{"compound": "In3NTe3", "space_group": "P-62m, #189", "method": "GGA-PBEsol", "cell volume per atom [Å³/atom]": 25.6}
{"compound": "ordered In0.75Al0.25N", "space_group": "Pm, #6", "system": "under biaxial strain of -3% in the (001) plane", "method": "GFN1-xTB (tight binding)", "cell volume per atom [Å³/atom]": 15.5}
{"compound": "montroydite (HgO)", "space_group": "Pnma", "method": "MACE-MPA-0+D3(BJ) (machine-learned potential)", "cell volume per atom [Å³/atom]": 16.9, "lab value": "volume = 16.07 Å³/atom (diffraction)"}
{"compound": "Zn3InScO6", "space_group": "R3m", "method": "MACE-MPA-0 (machine-learned potential)", "cell volume per atom [Å³/atom]": 12.9}
{"compound": "GeSi2O6", "space_group": "C2, #5", "method": "SevenNet-l3i5 (machine-learned potential)", "cell volume per atom [Å³/atom]": 13.6}
{"compound": "Cd2SeTe", "space_group": "R3m", "system": "-2.4% biaxial strain in the (0001) plane", "method": "PET-OMat-S+D3(BJ) (machine-learned potential)", "cell volume per atom [Å³/atom]": 30.8}
{"compound": "NiCu", "space_group": "Pm-3m, #221", "method": "SevenNet-0 (machine-learned potential)", "cell volume per atom [Å³/atom]": 11.3}
{"compound": "ordered Hf0.25Ti0.75O2", "space_group": "Cmmm, #65", "method": "PET-OMat-S (machine-learned potential)", "cell volume per atom [Å³/atom]": 11.2}
{"compound": "copper", "space_group": "Im-3m, #229", "method": "GFN1-xTB (tight binding)", "cell volume per atom [Å³/atom]": 14.1, "lab value": "Cu (Fm-3m): volume = 11.79 Å³/atom (293 K, diffraction)"}
{"compound": "TiMoRe2", "space_group": "Fm-3m, #225", "system": "under biaxial strain of -2% in the (110) plane", "method": "GGA-PBE", "cell volume per atom [Å³/atom]": 14.9}
{"compound": "Rb2SbNbO6", "space_group": "Fm-3m, #225", "method": "GGA-PBEsol", "cell volume per atom [Å³/atom]": 13.0}
{"compound": "TiSiC2", "space_group": "P3m1, #156", "method": "PBE+D2", "cell volume per atom [Å³/atom]": 11.7}
{"compound": "zinc silicon nitride", "space_group": "R3m, #160", "system": "under biaxial strain of -1.5% in the (10-10) plane", "method": "PET-OMAD-S (machine-learned potential)", "cell volume per atom [Å³/atom]": 10.3}
{"compound": "ordered Ta1.5Nb0.5VN3", "space_group": "P321, #150", "method": "GGA-PBE", "cell volume per atom [Å³/atom]": 10.8}
{"compound": "LuYCo4", "space_group": "F-43m, #216", "system": "alternating spin-up and spin-down (001) planes", "method": "GGA-PBE", "cell volume per atom [Å³/atom]": 14.6}
{"compound": "Cd2ZnTe3", "space_group": "Cm, #8", "system": "[001] axis strained uniaxially by -1%", "method": "BLYP+D3", "cell volume per atom [Å³/atom]": 33.7}
{"compound": "Ge3Si", "space_group": "R-3m", "system": "+3% biaxial strain in the (0001) plane", "method": "GFN1-xTB (tight binding)", "cell volume per atom [Å³/atom]": 24.7}
{"compound": "NdGeSi", "space_group": "Imma, #74", "system": "under biaxial strain of -4.5% in the (001) plane", "method": "GGA-PBE", "cell volume per atom [Å³/atom]": 21.0}
{"compound": "BaSnHf2O6", "space_group": "P4/mmm, #123", "system": "at p = 10 GPa", "method": "r²SCAN", "cell volume per atom [Å³/atom]": 13.5}
{"compound": "AlB5P6", "space_group": "P-62m, #189", "method": "PBE+D3(BJ)", "cell volume per atom [Å³/atom]": 16.4}
{"compound": "TiMoAl2", "space_group": "P4/mmm, #123", "method": "GGA-PBE", "cell volume per atom [Å³/atom]": 15.8}
{"compound": "ordered Mg0.5Zn0.5Se", "space_group": "Cm, #8", "method": "PET-OMat-S (machine-learned potential)", "cell volume per atom [Å³/atom]": 25.3}
{"compound": "cadmium sulfide", "space_group": "P6_3mc, #186", "method": "GGA-PBE", "cell volume per atom [Å³/atom]": 26.1, "lab value": "CdS (F-43m): volume = 24.81 Å³/atom (diffraction)"}
{"compound": "monoclinic hafnium oxide", "system": "under biaxial strain of -1.5% in the (001) plane", "method": "PET-MAD-S 1.6+D3(BJ) (machine-learned potential)", "cell volume per atom [Å³/atom]": 11.3, "lab value": "unstrained HfO2 (P21/c): volume = 11.53 Å³/atom (diffraction)"}
{"compound": "In3As2Sb", "space_group": "P3m1, #156", "method": "PET-MAD-S 1.6 (machine-learned potential)", "cell volume per atom [Å³/atom]": 30.5}
{"compound": "WTiS2Te2", "space_group": "P-6m2", "method": "PBE+D3(BJ)", "cell volume per atom [Å³/atom]": 20.8}
{"compound": "PbSi2", "space_group": "I4/mmm, #139", "method": "GGA-PBEsol", "cell volume per atom [Å³/atom]": 20.5}
{"compound": "ordered TiSi0.5Sn0.5", "space_group": "Pmmm, #47", "method": "PET-OMat-S (machine-learned potential)", "cell volume per atom [Å³/atom]": 17.3}
{"compound": "SrAl2HfO6", "space_group": "R32, #155", "method": "SevenNet-0 (machine-learned potential)", "cell volume per atom [Å³/atom]": 10.4}
{"compound": "MoAg", "space_group": "P4/mmm, #123", "system": "under biaxial strain of +2.4% in the (001) plane", "method": "PET-OMat-S (machine-learned potential)", "cell volume per atom [Å³/atom]": 16.7}
{"compound": "RuRhNiAl3", "space_group": "P4mm, #99", "method": "GGA-PBE", "cell volume per atom [Å³/atom]": 13.1}
{"compound": "ordered W0.5Mo0.5", "space_group": "Cmmm, #65", "system": "under biaxial strain of -0.75% in the (010) plane", "method": "LAK", "cell volume per atom [Å³/atom]": 16.3}